Calculated properties

With r²SCAN, we obtain for RbNaLi₄Sb₂ (R3̄m) a mean atomic volume of 25 Å³/atom.
Calculations on W₃Ni₃Si₂P (P6̄2m) with r²SCAN yield a mean atomic volume of 12 Å³/atom.
Calculations on dipotassium tetrafluorozincate (K₂ZnF₄) (I4/mmm) with PBE yield a mean atomic volume of 16 Å³/atom. Experimentally, it has a volume of 15.42 Å³/atom (diffraction).
Calculations on SrFe₄B₄ (P4₂/n) with r²SCAN yield a mean atomic volume of 11 Å³/atom.
With r2SCAN+D4, we obtain for gallium trifluoride (GaF₃) (R3̄) a mean atomic volume of 13 Å³/atom. As measured, GaF3 (R-3c) has a volume of 11.77 Å³/atom (293 K, diffraction).
Calculations on KHP2O6 (P1) with r²SCAN yield a mean atomic volume of 18 Å³/atom.
With r²SCAN, we obtain for SmPd₂P₂ (I4/mmm) a mean atomic volume of 17 Å³/atom.
Calculations on Sc₂W₃Ir₃ (P4/mmm) with r²SCAN yield a mean atomic volume of 16 Å³/atom.